Calculated properties

DFT (PBEsol) gives Al4GeO8 (space group C2/m, monoclinic) a hole mass (harmonic mean over directions) of 4.093 m_e. DFT (r2SCAN) gives the (100) surface plane of FeTiB2 (space group Pmn2_1, orthorhombic) (t_film = 9.1 Å) (remark: not the ground state) a net moment of 0.4 μB per atom. DFT-LDA gives CsCl-type ruthenium monosilicide a calculated band gap of 0.0 eV. Measurements on RuSi (P213) find a band gap of 0.26 eV (electrical transport). DFT (r2SCAN) gives the (11-20) surface of ferroelectric LiNbO3 (space group R3c) (5.1 Å film) an ionization potential of 6.9 eV. SevenNet-l3i5 (machine-learned potential) predicts that the (010) surface plane of CoFeB2 (space group Amm2, orthorhombic) (t_film = 7.2 Å) has a surface energy of 2.7 J/m². DFT (PBEsol) predicts that the (11-20) surface plane of ordered Ga0.5Al0.5Bi (space group P3m1, trigonal) (t_film = 6.7 Å) has an ionization potential of 4.5 eV. DFT (PBEsol) predicts that the (001) surface plane of B1 indium(III) nitride (t_film = 20.9 Å) has a mean distance to the nearest neighbour of 2.316 Å, a distance between the film's outermost nuclei of 18.58 Å and a shortest distance between two atoms of 2.302 Å. PBE+D3(BJ) gives the (010) surface plane of Sr3As4 (space group Fdd2, orthorhombic) (t_film = 13.3 Å) an electron affinity of 2.7 eV.